Calculated properties

## Ba2SbTaO6 [Fm-3m]
GGA-PBE results
mean atomic volume: 15.8 Å³ per atom

## Ni3Cu2Al5 [P4/mmm], under uniaxial strain of +1.5% in the [110] direction
GGA-PBE results
mean atomic volume: 12.6 Å³ per atom

## HfTi3O8 [C222]
DFT-LDA results
remark: doubtful
hole effective mass m_h* harmonically averaged over directions: 2.335 m_e

## TiWN [P3m1], on the lattice of TiWC
GGA-PBE results
density of electronic states g(E) within roughly 0.2 eV on either side of the Fermi level: 0.441 states/eV per atom
mean carrier speed at the Fermi energy: 5.234 10⁵ m/s

## Li2PbMgP2O8 [P-3], under uniaxial strain of +1.6% in the [11-20] direction
GGA-PBE results
remark: doubtful
hole effective mass m_h* harmonically averaged over directions: 4.175 m_e

## rutile ZnF2, shear strain of +2.25% between the [001] and [100] directions
PET-MAD-S 1.6+D3(BJ) (machine-learned potential) results
total energy per atom referenced to zero strain: 0.670 meV per atom
τ_shear: 0.827 GPa

## Na2SeO3 [P321], biaxially strained by +2.25% in the (0001) plane
GGA-PBEsol results
strain perpendicular to the (0001) plane: -1.183 %

## AuPt [P4/mmm]
GGA-PBEsol results
density of electronic states g(E) within roughly 0.2 eV on either side of the Fermi level: 0.810 states/eV per atom
mean carrier speed at the Fermi energy: 4.981 10⁵ m/s
G_Hill: 39.97 GPa
VRH-averaged elastic modulus E: 113.3 GPa
elastic tensor component C11: 316.3 GPa
elastic tensor component C12: 173.3 GPa

## CoPdSi [P-62m], spin-unpolarized
DFT-LDA results
theoretical band gap: 0.00 eV

## GaSb-I
GGA-PBE results
empirically predicted hardness H_V: 4.294 GPa
longitudinal sound velocity v_l (polycrystalline): 3.949 km/s
polycrystalline transverse sound velocity: 2.317 km/s
Debye temperature from elastic constants: 246.1 K
measured: microindentation hardness = 4.48 GPa, longitudinal speed of sound = 4.26 km/s (298 K), transverse speed of sound = 2.52 km/s, Debye temperature = 266 K (referred to 0 K)

## wurtzite MgTe [P63mc], +1% biaxial strain in the (11-20) plane
GGA-PBEsol results
total energy per atom referenced to zero strain: 1.037 meV per atom
average of the two in-plane principal stresses (tension taken as positive): 0.515 GPa

## α-VSO5 [P4/n], AFM, alternating (100) planes
GGA-PBEsol results
mean atomic volume: 11.3 Å³ per atom
measured: VSO5 (P4/n): volume = 11.48 Å³/atom (diffraction)

## MgZn4O5 [R3m], +1.5% biaxial strain in the (0001) plane
MACE-MPA-0 (machine-learned potential) results
total energy per atom referenced to zero strain: 4.034 meV per atom
average of the two in-plane principal stresses (tension taken as positive): 3.429 GPa

## L12 Pt3Zn [Pm-3m]
PET-OMAD-S (machine-learned potential) results
B_0: 214 GPa

## CdHgSeTe [Pmm2], shear strain of +5.4% between the [001] and [010] directions
HSE results
remark: doubtful: the step to a band edge, which was taken from another method's bands, may not hold here
theoretical E_g^dir: 0.225 eV

## VNbSe4 [Cmmm], +2% equibiaxial strain in (001), other strain components zero
GGA-PBEsol results
total magnetic moment per atom: 0.12 Bohr magnetons per atom